[DFT (PBE)] Pb3HgSe4 [R-3m]: lowest Γ-point phonon frequency excluding acoustic modes (imaginary reported as negative) = 24.80 1/cm
[r2SCAN meta-GGA] Mo₂Ni [Fm3̄m, no. 225], 3 GPa: electronic density of states near the Fermi level (within about 0.2 eV) = 1.203 states/eV per atom, average Fermi velocity = 3.627 10⁵ m/s
[DFT-LDA] Zr₂CSi [Pmmn, no. 59], 3 GPa: electronic density of states near the Fermi level (within about 0.2 eV) = 0.266 states/eV per atom
[DFT-LDA] K₂PbSnCl₆ [P4/mmm, no. 123]: conduction-band effective mass = 0.22 m0
[HSE06@PBE] anti-CdCl2-type cesium monoxide, 2 GPa: calculated min. direct gap = 3.560 eV [observed: Cs2O (R-3m) at ambient pressure: smallest direct gap = 2.2 eV (powder, 4.2 K, optical absorption)]
[PET-MAD-S 1.6+D3(BJ) (machine-learned potential)] ordered RbMg₀.₅Zn₀.₅F₃ [P4/mmm, no. 123]: lowest Γ-point phonon frequency excluding acoustic modes (imaginary reported as negative) = 99.77 1/cm
[rev-vdW-DF2] Ta₂Nb₄C₃ [P3̄m1, no. 164], uniaxial [11̄00] strain of -1.5% (remark: doubtful: the cells may differ in a second way, such as a distortion that only some of them made, so their differences needn't come from the stated change): E(ε) − E(0) = 1.206 meV/atom, uniaxial stress σ (positive in tension) = -2.273 GPa
[DFT (PBEsol)] CsRbBiTlCl₆ [F4̄3m, no. 216]: ΔHf = -1.45 eV per atom
[DFT (PBE)] Cu₂NiSn [F4̄3m, no. 216], 5 GPa: electronic density of states near the Fermi level (within about 0.2 eV) = 0.376 states/eV per atom, average Fermi velocity = 8.605 10⁵ m/s
[DFT-LDA] ordered Hf₀.₂₅Ti₀.₇₅O₂ [C222, no. 21], uniaxial [100] strain of +1.5%: mean atomic volume = 11.7 Å³ per atom
[DFT (PBE)] Cs2SnPbCl6 [P4/mmm]: mean atomic volume = 35.8 Å³ per atom
[PBE+D3(BJ)] Li₂MgSn [P4/mmm, no. 123]: electronic density of states near the Fermi level (within about 0.2 eV) = 0.248 states/eV per atom